With GGA-PBE, we obtain for C3 Ge1 Si3 Sn1 (P3m1) an electronic density of states near the Fermi level (within about 0.2 eV) of 0.145 states/eV per atom. With PET-OMat-S (machine-learned potential), we obtain for Ni$_{3}$Ga$_{2}$Sb$_{2}$ (nickel gallium antimonide) (C2/m) (-1.5% [100] uniaxial strain) a volume per atom of 16.9 Å³ per atom. Calculations on K6TiMn2F18 (P-3m1) with PBE+U yield a computed band gap on the k-point mesh, which may exceed the true gap (0 if below 0.1 eV) of 3.23 eV. With rev-vdW-DF2, we obtain for GeBiSbS4 (R3m) a mass density of 5.274 g/cm^3, a mean NN distance of 2.682 Å, a cell length a of 3.910 Å, a length of lattice vector c of 37.92 Å and an avg. 1NN shell distance (S site) of 2.823 Å. With GGA-PBE, we obtain for CuNi$_{2}$O$_{3}$ (copper nickel oxide) (I4/mmm) a cell length a of 2.930 Å, a length of lattice vector c of 13.20 Å, a mass density of 6.707 g/cm^3 and a mean NN distance of 2.063 Å. With GGA-PBEsol, we obtain for α-cristobalite SiO$_{2}$ (remark: doubtful) a length of lattice vector c of 7.041 Å. Experimentally, it has a = 4.97, c = 6.93 Å (low cristobalite). With GGA-PBEsol, we obtain for Fe1 Li1 O7 P2 (P2$_{1}$) ((001) biaxial strain, ε = -3%) a cell length a of 4.715 Å, a length of lattice vector b of 7.869 Å, a length of lattice vector c of 7.133 Å, a mass density of 3.156 g/cm^3, a mean NN distance of 1.603 Å and a shortest O nearest-neighbour distance of 1.518 Å. When Fe1 Li1 O7 P2 (P21) is measured, a = 4.823, b = 8.081, c = 6.942 Å (powder, diffraction, on the paper's own axes). With GGA-PBE, we obtain for C1 In2 O3 (P6$_{3}$/mcm) (remark: doubtful: it includes the strain energy of another functional's geometry) a formation enthalpy of -1.00 eV atom⁻¹. With GGA-PBE, we obtain for As1 Ba1 Ca1 I1 (Pmm2) (remark: doubtful) a directional harmonic mean hole mass ⟨1/m$_{h}$*⟩⁻¹ of 1.086 m_0. With PBE+D3(BJ), we obtain for Br1 In2 Sb1 (P-6m2) a volume per atom of 40.8 Å³ per atom. Calculations on BaPbZr$_{2}$O$_{6}$ (barium lead zirconium oxide) (P4/mmm) (-3% [110] uniaxial strain) with GGA-PBEsol (remark: doubtful) yield a directional harmonic mean hole mass ⟨1/m$_{h}$*⟩⁻¹ of 1.458 m_0. With r²SCAN, we obtain for Li$_{2}$NiMn$_{3}$O$_{8}$ (lithium nickel manganese oxide) (R-3m) (remark: not the ground state) a computed electronic band gap of 0.71 eV. With PW91, we obtain for intermetallic AgAl (P-6m2) ((0001) biaxial strain, ε = -1.6%) a volume per atom of 16.9 Å³ per atom. As measured, unstrained AgAl (R-3m) has a volume of 17.18 Å³/atom (diffraction). Calculations on RuPdNi$_{2}$Si$_{4}$ (ruthenium palladium nickel silicide) (Pm) with SevenNet-l3i5 (machine-learned potential) (remark: doubtful: it relaxed to a cell whose proportions differ from the given one's by over 8%) yield an incompressibility of 167 GPa. Calculations on monoclinic HfO$_{2}$ ([001], [010] shear strain component = +3.6%) with optB88-vdW yield a m$_{e}$* of 1.52 m_0. Calculations on C1 Pb4 Si3 (P3m1) with GGA-PBE yield a computed electronic band gap of 0.00 eV. Calculations on Bi2 Mg4 P2 Pb1 (P4/mmm) with MACE-MPA-0 (machine-learned potential) yield a volume per atom of 28.7 Å³ per atom. Calculations on ZnGeN2 (R3m) (+0.8% biaxial strain in the (0001) plane) with GGA-PBEsol yield a lowest optical phonon frequency at Γ (imaginary shown as negative) of 121.4 cm⁻¹. With mBJ, we obtain for tetragonal PbTiO$_{3}$ (P4mm) ((110) biaxial strain, ε = +2%) a directional harmonic mean hole mass ⟨1/m$_{h}$*⟩⁻¹ of 0.620 m_0. With EAM (force field), we obtain for Fe8PtNi3 (P-3m1) an incompressibility of 140 GPa. Calculations on NaSnSb (P63mc) with GGA-PBEsol yield a Hill shear modulus of 12.51 GPa, an E$_{Hill}$ of 31.97 GPa, a C$_{11}$ of 49.07 GPa, a C$_{12}$ of 17.82 GPa, a C$_{13}$ of 17.63 GPa and a C$_{33}$ of 24.67 GPa. Calculations on fcc Ir (Fm-3m) ((111) biaxial strain, ε = +0.75%) with MEAM (force field) yield an E$_{strain}$ of 3.948 meV/atom and a mean in-plane stress (negative in compression) of 5.839 GPa. Calculations on Mn1 O4 P1 (Cmcm) ((001) biaxial strain, ε = +1%) with SevenNet-0 (machine-learned potential) yield an E$_{strain}$ of 1.211 meV/atom and a mean in-plane stress (negative in compression) of 1.683 GPa. Calculations on As1 In2 P1 (P3m1) with GGA-PBE yield a lowest optical phonon frequency at Γ (imaginary shown as negative) of 43.64 cm⁻¹. Calculations on Cd3 Mg1 Se2 Te2 (P3m1) with HSE yield a computed electronic band gap of 1.25 eV. Calculations on C5 Si3 Ti2 (P3m1) (+1.6% [1-100] uniaxial strain) with HSE03 yield a computed direct band gap of 1.654 eV. Calculations on Ca2 S1 Se1 (P-6m2) with LDA yield a volume per atom of 28.2 Å³ per atom. Calculations on Pb1 S1 Se1 Zn1 (Pmm2) with GGA-PBE yield a mass density of 5.984 g/cm^3, a mean NN distance of 2.595 Å, a cell length a of 4.140 Å, a length of lattice vector b of 5.560 Å, a length of lattice vector c of 4.625 Å and an average nearest-neighbor distance at the 6-coordinate Zn site of 3.030 Å. With MACE-MPA-0 (machine-learned potential), we obtain for RuCo2Pt3Ni2 (P4mm) a lowest optical phonon frequency at Γ (imaginary shown as negative) of 57.61 cm⁻¹. With MACE-MPA-0+D3(BJ) (machine-learned potential), we obtain for LiAgIn$_{2}$Se$_{4}$ (lithium silver indium selenide) (I-4) a volume per atom of 26.5 Å³ per atom. Calculations on BaTi$_{2}$HfO$_{6}$ (barium titanium hafnium oxide) (P4/mmm) with MACE-MPA-0 (machine-learned potential) (remark: without LO-TO splitting) yield a highest Γ-point phonon frequency of 777 cm⁻¹. Calculations on MgBr$_{2}$ (magnesium bromide) (P-3m1) (cell parameters taken from MgCl$_{2}$) with PBE+D3(BJ) (remark: without LO-TO splitting) yield a highest Γ-point phonon frequency of 346 cm⁻¹.